DFT results

Within PBEsol, monoclinic Sc2Ti2O7 [C2/m] (under biaxial strain of +1.5% in the (010) plane) is found to have a volume per atom of 13.1 Å³ per atom.
Within PBE, alpha-LiAlO2 [R-3m] (+2% biaxial strain in the (0001) plane, other dimensions held) is found to have a lowest zone-center optical phonon frequency (negative if imaginary) of 211.0 cm⁻¹.
Within PBE, half-Heusler ScNiSb [F-43m] is found to have a volume per atom of 19.1 Å³ per atom.
tetragonal germanium monoxide (GeO) [P4/nmm] (external pressure of 0.5 GPa) was studied in r2SCAN+rVV10 (remark: without LO-TO splitting), where its ω_max(Γ) equals 522 cm⁻¹.
Within PBEsol, monoclinic Zn4SSe3 [Cm] is found to have a crystal density of 5.107 g/cm^3, a mean nearest-neighbour distance of 2.382 angstrom, a unit cell dimension a of 14.59 angstrom, a lattice constant b of 3.930 angstrom, a lattice parameter c of 6.801 angstrom and a cell angle beta (conventional cell) of 117.8 degrees.
FeNbAs2Cl2 [P-6m2] (+2% biaxial strain in the (0001) plane) was studied in PBE, where its D(E) averaged from about 0.2 eV below to about 0.2 eV above EF equals 0.568 states/eV per atom, its DOS spin polarization near EF equals 24.70 % and its maximum site-projected spin moment equals 0.534 μB.
When SiC (P63mc) is measured, the volume is 10.36 Å³/atom (6-layer polytype, diffraction). 6H-silicon carbide was studied in Vashishta (force field), where its volume per atom equals 10.3 Å³ per atom.
tetragonal Li2MgZrO4 [I-4m2] (+0.8% strain applied along the [001] axis) was studied in rigid-ion Morse (force field) (remark: without LO-TO splitting), where its ω_max(Γ) equals 830 cm⁻¹.
rhombohedral NaLa2FeO6 [R-3] was studied in SevenNet-0 (machine-learned potential), where its elastic modulus C11 equals 113.8 GPa, its elastic modulus C12 equals 52.76 GPa, its elastic modulus C13 equals 32.63 GPa, its elastic modulus C33 equals 113.5 GPa and its elastic modulus C44 equals 6.12 GPa.
monoclinic aluminum phosphate (AlPO4) [P21] (under biaxial strain of +3% in the (010) plane) was studied in PBE, where its longest Al–X distance (X = first-shell neighbor) equals 1.759 angstrom and its ε⊥ (normal to the (010) plane) equals 0.043 %.
Within PBEsol, TaWC2 [C2/m] is found to have a volume per atom of 10.6 Å³ per atom.
luzonite Ga3AlAs4 (under biaxial strain of +1.2% in the (001) plane) was studied in GFN1-xTB (tight binding), where its total energy per atom referenced to zero strain equals 1.598 meV per atom and its mean in-plane normal stress in the tension-positive convention equals 0.861 GPa.
Within PBE, monoclinic TaW2Mo [P2/m] (+2% [010] uniaxial strain, lateral dimensions fixed) is found to have a D(E) averaged from about 0.2 eV below to about 0.2 eV above EF of 0.387 states/eV per atom, a mean Fermi velocity ⟨vF⟩ of 7.347 10⁵ m/s, a total energy per atom referenced to zero strain of 8.103 meV per atom and a σ_uniaxial (tensile > 0) of 7.976 GPa.
monoclinic TiSnSe4 [P2/m] (under biaxial strain of -2% in the (100) plane) was studied in PBE+D3(BJ), where its D(E) averaged from about 0.2 eV below to about 0.2 eV above EF equals 0.271 states/eV per atom, its total energy per atom referenced to zero strain equals 5.739 meV per atom and its mean in-plane normal stress in the tension-positive convention equals -2.049 GPa.
Within EAM (force field), Fe13Co3 [P4/mmm] (-1.5% biaxial strain in the (001) plane) is found to have a total energy per atom referenced to zero strain of 2.898 meV per atom and a mean in-plane normal stress in the tension-positive convention of -2.621 GPa.
A two-dimensional (2D) nanosheet of nickel oxide (NiO) (fixed SnO cell) was studied in PBE, where its mean nearest-neighbour distance equals 1.925 angstrom, its height difference Δz between the highest and lowest atoms equals 0.008 angstrom and its average Ni-site bond length (4 nearest neighbors) equals 1.925 angstrom.
tetragonal RbPb2I5 [I4/mcm] (external pressure of 6 GPa) was studied in PBEsol+D3 (remark: doubtful), where its electron band mass equals 0.31 m0.
monoclinic Ti3GeO8 [Cm] (under biaxial strain of -3% in the (100) plane) was studied in GFN1-xTB (tight binding), where its volume per atom equals 10.6 Å³ per atom.
Within PET-OMat-S (machine-learned potential), Cd3Cu3S5Se [Cm] is found to have a lowest zone-center optical phonon frequency (negative if imaginary) of 36.70 cm⁻¹.
Within MS2, GaAl2 [I4/mmm] (at 2.5 GPa) is found to have a volume per atom of 16.1 Å³ per atom.
HfMn6Sn6 [P6/mmm] (+0.75% uniaxial strain along [0001]) was studied in PBEsol, where its volume per atom equals 16.7 Å³ per atom.
tetragonal Mn2NiZn [P4/mmm] (+1% strain applied along the [100] axis) was studied in PET-OMat-S (machine-learned potential), where its total energy per atom referenced to zero strain equals 0.171 meV per atom and its σ_uniaxial (tensile > 0) equals 0.385 GPa.
Within PBE, trigonal Ga5AlN5P [P3m1] is found to have a D(E) averaged from about 0.4 eV below to about 0.4 eV above EF of 0.054 states/eV per atom.
Within PBEsol+U, trigonal Cu3In2ScO6 [P-3m1] is found to have a hole effective mass (harmonic mean over directions) of 5.309 m0, a Voigt–Reuss–Hill shear modulus of 34.86 GPa, a polycrystalline Young's modulus (Hill) of 96.16 GPa, an elastic modulus C11 of 183.8 GPa and an elastic modulus C12 of 74.05 GPa.
ellisite (Tl3AsS3) [R3m] was studied in rSCAN, where its electron band mass equals 0.43 m0.
trigonal Zr2Te2SeS [P3m1] was studied in r2SCAN+rVV10, where its D(E) averaged from about 0.2 eV below to about 0.2 eV above EF equals 0.181 states/eV per atom.
orthorhombic GeTa4C4Sn [Imm2] was studied in MACE-MPA-0 (machine-learned potential) (remark: without LO-TO splitting), where its ω_max(Γ) equals 540 cm⁻¹.
Within revTPSS, trigonal B3NP2 [P3m1] (+0.75% strain applied along the [11-20] axis) is found to have a theoretical minimum direct band gap of 0.435 eV.
monoclinic Ga7AlAs8 [Cm] was studied in PBE, where its shortest Ga–X distance (X in the first shell) equals 2.496 angstrom and its longest Ga–X distance (X = first-shell neighbor) equals 2.499 angstrom.
Within PBEsol, cubic OsPb [P213] (remark: without LO-TO splitting) is found to have an ω_max(Γ) of 178 cm⁻¹.
trigonal TaWN2 [P3m1] (-2% strain applied along the [0001] axis) was studied in LDA, where its volume per atom equals 12.1 Å³ per atom.
orthorhombic PdNiGeSi [Pmn21] (under biaxial strain of +3% in the (001) plane) was studied in PBE, where its longest Pd–X distance (X = first-shell neighbor) equals 3.057 angstrom and its ε⊥ (normal to the (001) plane) equals -3.046 %.